LDA run on Ti6C5N (C2/m) finished: average volume per atom = 9.6 Å³/atom
MACE-MPA-0+D3(BJ) (machine-learned potential) run on SbSI (#62), biaxially strained by -1% in the (001) plane finished: average volume per atom = 29.4 Å³/atom; vs measured: unstrained SbSI (Pnma): volume = 29.73 Å³/atom (diffraction)
MACE-MPA-0+D3(BJ) (machine-learned potential) run on magnesium cadmium beryllium telluride MgCd2BeTe4 (#8) finished: average volume per atom = 31.0 Å³/atom
PBEsol run on LiFeP2O7 (P21) finished: average volume per atom = 11.8 Å³/atom; vs measured: volume = 11.51 Å³/atom (diffraction)
PET-OMAD-S (machine-learned potential) run on ordered SnS1.5Te0.5 (#5), pressurized to 1.5 GPa finished: average volume per atom = 27.1 Å³/atom
LDA run on ordered Hf0.5Zr0.5O2 (#59), biaxially strained by +0.8% in the (001) plane finished: average volume per atom = 10.8 Å³/atom
SevenNet-0 (machine-learned potential) run on yttrium gallium aluminum oxide YGa2AlO6 (#8) finished: average volume per atom = 12.0 Å³/atom
PBEsol run on MnRhNiSn (F-43m), at 15 GPa finished: average volume per atom = 13.3 Å³/atom
PET-OMat-S+D3(BJ) (machine-learned potential) run on monoclinic HfO2 (P21/c) finished: average volume per atom = 11.5 Å³/atom; vs measured: volume = 11.53 Å³/atom (diffraction)
PBE+D3(BJ) run on Sb2SSeTe (#160), biaxially strained by -0.75% in the (0001) plane finished: average volume per atom = 26.6 Å³/atom
PBEsol run on In2GaAs2Sb (#44) finished: average volume per atom = 28.3 Å³/atom
PET-OMat-S (machine-learned potential) run on In2Al2GaP5 (C2) finished: average volume per atom = 22.9 Å³/atom
PBEsol run on SnGe2SiO8 (Cmm2) finished: average volume per atom = 9.7 Å³/atom
PBEsol run on Ca2NCl (#166), uniaxially strained by -3% along [0001] finished: average volume per atom = 18.1 Å³/atom
r²SCAN run on thallium fluoride TlF (#221) finished: average volume per atom = 18.9 Å³/atom; vs measured: TlF (Pma2): volume = 21.63 Å³/atom (diffraction)
Stillinger-Weber (force field) run on Cd2Zn3S3Se2 (#160), biaxially strained by -1.6% in the (0001) plane finished: average volume per atom = 22.5 Å³/atom
PBE run on Sr2VNbO6 (P4/mmm), -2.25% biaxial strain in the (001) plane finished: average volume per atom = 12.2 Å³/atom
LDA run on GaAlP2 (P3m1), at 5 GPa finished: average volume per atom = 18.8 Å³/atom
PET-MAD-S 1.6+D3(BJ) (machine-learned potential) run on ordered WS1.25Se0.75 (#156), biaxially strained by -0.5% in the (0001) plane finished: average volume per atom = 18.8 Å³/atom
PBEsol run on cesium vanadium iodide CsVI3 (#194), ↑↓↑↓ spin stacking of (0001) planes finished: average volume per atom = 36.6 Å³/atom; vs measured: CsVI3 (P63/mmc): volume = 38.72 Å³/atom (diffraction)
PBEsol run on intermetallic Mo2CuNiAl8 (#123) finished: average volume per atom = 17.1 Å³/atom
PBEsol run on calcium copper lead selenide CaCu2PbSe4 (#82) finished: average volume per atom = 26.2 Å³/atom
r²SCAN run on thallium strontium lead iodide Tl2SrPbI6 (#12), biaxially strained by -3% in the (001) plane finished: average volume per atom = 41.6 Å³/atom
PET-MAD-S 1.6 (machine-learned potential) run on copper zinc bismuth sulfide CuZnBiS4 (#82), pressurized to 0.5 GPa finished: average volume per atom = 22.8 Å³/atom
SevenNet-0 (machine-learned potential) run on HfGeO4 (#115) finished: average volume per atom = 10.9 Å³/atom; vs measured: HfGeO4 (I41/a): volume = 10.34 Å³/atom (diffraction)
LDA run on Cd3TeS2 (#36), uniaxially strained by +3.6% along [100] finished: average volume per atom = 27.3 Å³/atom
LDA run on B1 ScAs finished: average volume per atom = 19.3 Å³/atom; vs measured: volume = 20.39 Å³/atom (diffraction)
PET-OMat-S (machine-learned potential) run on CoRuSi2Ge2 (R-3m) finished: average volume per atom = 15.1 Å³/atom
WC run on scandium indium nitride Sc5In2N7 (#166) finished: average volume per atom = 11.7 Å³/atom
SevenNet-0 (machine-learned potential) run on titanium aluminum boride Ti3AlB (#221) finished: average volume per atom = 15.3 Å³/atom
LDA run on SnTiI8 (P2) finished: average volume per atom = 35.8 Å³/atom
PBEsol run on iron copper silicide FeCuSi2 (#31) finished: average volume per atom = 12.3 Å³/atom